Simulation summary

With PET-OMAD-S (machine-learned potential), we obtain for LaCuGa6 (P4/mmm) an isotropic shear modulus μ (Hill approximation) of 25.24 GPa, an aggregate Young's modulus Y (VRH) of 67.59 GPa, an elastic stiffness c11 of 88.37 GPa, an elastic stiffness c12 of 61.73 GPa, an elastic stiffness c13 of 52.81 GPa and an elastic stiffness c33 of 122.3 GPa.

Calculations on monoclinic GeSi$_3$ (C2/m, #12) with r2SCAN meta-GGA (remark: without LO-TO splitting) yield a highest optical phonon frequency at Γ of 501 cm⁻¹. In the lab, Si0.75Ge0.25 (diamond-type random alloy, Fd-3m) shows a highest zone-centre phonon of 502 cm⁻¹ (film, 300 K, Raman scattering).

With DFT (PBEsol), we obtain for monoclinic CaCd$_4$La$_3$Si$_4$ (C2/m, #12) a computed E$_g$ of 0.00 eV.

With DFT (PBEsol), we obtain for tetragonal CN$_2$Nb$_2$Ti (I4/mmm, #139) a basal-plane resistivity scaling figure of merit (ρ$_{0λ}$) of 5.323 10⁻¹⁶ Ω m², a ρ$_{0λ}$ along c of 26.77 10⁻¹⁶ Ω m², an isotropic Poisson ratio (VRH) of 0.264, a longitudinal wave velocity of the polycrystalline aggregate of 8.412 km s⁻¹, a S-wave velocity of the polycrystalline material of 4.764 km s⁻¹ and a Debye temperature from elastic constants of 722.9 K.

Calculations on Ca3GaO (Pm-3m) (+1.6% biaxial strain in the (001) plane, other dimensions held) with HSEsol (remark: without LO-TO splitting) yield a highest optical phonon frequency at Γ of 304 cm⁻¹.

Calculations on Y2Ga2AlN5 (R3m) with DFT (PBEsol) (remark: without LO-TO splitting) yield a highest optical phonon frequency at Γ of 738 cm⁻¹.

With HSE06 hybrid DFT, we obtain for cubic InO$_4$Sb (F-43m, #216) a lowest ω$_{opt}$(Γ) (< 0 if imaginary) of -105.6 cm⁻¹.

With DFT (PBEsol), we obtain for Cu3AuSn2 (P-3m1) a heat of formation of 0.08 eV atom⁻¹.

Calculations on tetragonal Ga$_2$MgTe$_4$ (I-4, #82) with SevenNet-0 (machine-learned potential) yield a heat of formation of -0.52 eV atom⁻¹.

Calculations on monoclinic Ba$_2$Bi$_2$O$_2$S$_3$ (C2/m, #12) with MS0 (remark: doubtful: it includes the strain energy of another functional's geometry) yield a heat of formation of -1.63 eV atom⁻¹.

Calculations on monoclinic F$_8$Ga$_2$Ta (C2/m, #12) with r2SCAN+rVV10 (remark: doubtful: two programs disagree under rVV10) yield a conventional unit-cell parameter β of 98.17 deg.

With HSE06+D3, we obtain for Ga2Br4ICl (Cm) a theoretical density of 4.386 g/cm^3, a nearest-neighbor distance averaged over all atoms of 2.509 Å, a cell length a of 6.480 Å, a unit-cell parameter b of 11.22 Å, a c-axis lattice parameter of 6.840 Å and a conventional unit-cell parameter β of 108.9 deg.

With r2SCAN meta-GGA, we obtain for Al7N4Sb3 (R3m) (remark: doubtful) a density of states N(E) averaged over approximately E$_F$ ± 0.4 eV of 0.181 states/eV per atom.

With DFT (PBEsol), we obtain for tetragonal TaTe$_4$ (P4/mcc, #124) (-0.8% strain applied along the [001] axis) (remark: without LO-TO splitting) a highest optical phonon frequency at Γ of 182 cm⁻¹.

Calculations on AlWN3 (Ama2) with DFT (PBEsol) yield a V/N of 13.2 Å³/atom.

With DFT (PBEsol), we obtain for tetragonal Ba$_2$ScSr (P4mm, #99) a theoretical density of 3.760 g/cm^3, a nearest-neighbor distance averaged over all atoms of 3.751 Å, a cell length a of 4.212 Å, a c-axis lattice parameter of 10.14 Å and a mean Sc-site bond distance (CN = 14) of 3.993 Å.

With PET-MAD-S 1.6 (machine-learned potential), we obtain for zinc-blende InSb (+1.2% strain applied along the [110] axis) (remark: without LO-TO splitting) a highest optical phonon frequency at Γ of 176 cm⁻¹. Measurements on unstrained InSb (zincblende, F-43m) find a highest zone-centre phonon of 179.6 cm⁻¹ (300 K, polarized micro-Raman).

Calculations on cubic CRh$_3$Sm (Pm-3m, #221) with HISS yield a computed E$_g$ of 0.00 eV.

Calculations on rhombohedral I$_3$Sc (R-3, #148) ((0001)-plane biaxial strain: +1.5%) with rVV10 yield a lowest ω$_{opt}$(Γ) (< 0 if imaginary) of 43.04 cm⁻¹.

Calculations on YCo2Zn (R3m) with HSE06 hybrid DFT (remark: doubtful) yield a lowest ω$_{opt}$(Γ) (< 0 if imaginary) of 103.7 cm⁻¹.

Calculations on Ta2NbC3 (P4/nmm) with HSE06 hybrid DFT yield a V/N of 11.0 Å³/atom.

With AM05, we obtain for Sc3Pt2Sn3 (P-62m) a heat of formation of -0.93 eV atom⁻¹.

Calculations on MoPtZn (P4mm) with DFT (PBEsol) yield a basal-plane resistivity scaling figure of merit (ρ$_{0λ}$) of 9.129 10⁻¹⁶ Ω m², a ρ$_{0λ}$ along c of 15.47 10⁻¹⁶ Ω m², an isotropic Poisson ratio (VRH) of 0.286, a longitudinal wave velocity of the polycrystalline aggregate of 4.963 km s⁻¹, a S-wave velocity of the polycrystalline material of 2.715 km s⁻¹ and a Debye temperature from elastic constants of 369.5 K.

Calculations on orthorhombic Si$_2$Te (Cmcm, #63) with HSE06 hybrid DFT yield a density of states N(E) averaged over approximately E$_F$ ± 0.2 eV of 0.026 states/eV per atom.

With DFT (PBEsol), we obtain for AgBS2 (I-42d) (-3% biaxial strain in the (001) plane) a V/N of 15.4 Å³/atom.

Calculations on alpha-AgAlO$_2$ with WC yield a V/N of 11.1 Å³/atom. Experimentally, AgAlO2 (P63/mmc) has a volume of 11.09 Å³/atom (diffraction).

With r2SCAN+rVV10, we obtain for trigonal Bi$_2$CoO$_6$ (P-31m, #162) a total magnetic moment per atom of 0.34 μB per atom.

Calculations on Pb2AlNbO6 (I4/m) with DFT-LDA (remark: doubtful) yield a m$_h$* (harmonic average over directions) of 0.429 mₑ.

Calculations on rhombohedral LiSbTe$_2$ (R-3m, #166) with DFT (PBEsol) (remark: without LO-TO splitting) yield a highest optical phonon frequency at Γ of 219 cm⁻¹.

Calculations on Mo6SiAs (Pm-3) with PET-MAD-S 1.6 (machine-learned potential) (remark: without LO-TO splitting) yield a highest optical phonon frequency at Γ of 312 cm⁻¹.

Calculations on hexagonal Pt$_2$SrZn$_3$ (P6/mmm, #191) with PET-MAD-S 1.6 (machine-learned potential) yield an elastic stiffness c44 of 60.83 GPa, an isotropic Poisson ratio (VRH) of 0.295, a longitudinal wave velocity of the polycrystalline aggregate of 3.971 km s⁻¹, a S-wave velocity of the polycrystalline material of 2.140 km s⁻¹ and a Debye temperature from elastic constants of 269.1 K.

With MACE-MPA-0 (machine-learned potential), we obtain for LuIr4Au (F-43m) (on the lattice of LuNi4Au) (remark: without LO-TO splitting) a highest optical phonon frequency at Γ of 385 cm⁻¹.